Simulation summary

compound	space group	system	experimental value	functional	remark	calculated E_gap [eV]
Li3FeF5	I41	-	-	r2SCAN+U	-	3.0
NaBiSe2	R-3m	-	-	PBE	-	1.1
PtLi2S2	C2/m	-	-	HSE06 with spin-orbit coupling	-	1.8
LuAgOSe	P4bm	-	-	HSE06	-	2.2
PtBiSe	P213	-	PtBiSe (pyrite type): band gap 0 eV (a metal, no gap)	PBEsol	-	0.0
KCuO2 (potassium cuprate(III))	Cmcm	-	-	r2SCAN+U	-	1.3
N2S3O	Cc	-	-	HSE06	-	3.1
Pb5I2F8	R3m	-	-	HSE06	-	3.7
Co2ReWB2	Pmn21	-	-	r2SCAN	-	0.0
CoZrCaSi	P4/nmm	-	-	r2SCAN	-	0.0
WNa3O4Cl	P4/nmm	-	-	r2SCAN	-	5.3
NaInSe2	R-3m	-	-	HSEsol	-	1.8
Mg3Li2NaN3	I-4m2	-	-	HSE06	-	2.9
CdNaKTe2	Cccm	-	-	r2SCAN	-	2.0
NaCuC2	P4/mmm	-	-	r2SCANh	-	1.7
Fe2SrBaO5	Immm	-	-	HSE06	-	1.8
FrLiMgI4	I222	-	-	HSE06	-	4.9
WICl2	Cmcm	-	-	r2SCAN+U+rVV10	-	3.2
V2TeCl2	P63/mmc	-	-	HSE06	-	3.1
VAl2O4	P4122	-	-	r2SCAN	-	1.9
Na2TeO3 (sodium tellurite)	Cc	-	-	r2SCANh	-	4.1
skutterudite rhodium triarsenide	-	-	-	HSE06	-	0.1
AlInP2	P1	-	Al0.5In0.5P (alloy, F-43m): smallest direct gap 2.61 eV (film, 6e+17 carriers per cm³, p-type cladding layer in laser structure, photoreflectance)	DD-RSH-CAM with spin-orbit coupling	-	2.6
MoBa3O6	R-3	-	-	HSE06	-	3.8
TlTe2	Pmmm	-	-	HSE06	-	0.0
AlHo3Ba6O12	R-3	-	-	HSE06	4f levels left out	4.9
chalcopyrite cadmium silicon arsenide	-	start: HSE06	band gap 1.6 eV	GW (G0W0 from HSE06)	-	1.8
BeFe2B2	Cmmm	-	-	r2SCAN	-	0.0
TlNaF4	Cmmm	-	-	HSE06	-	4.7
Bi5TiLa3	P63/mcm	-	-	r2SCAN+rVV10	-	0.0
NiTeO3·H2O	P21	-	-	r2SCAN+U	-	3.5
BaAgN	P42/mmc	-	-	HSE06	-	0.2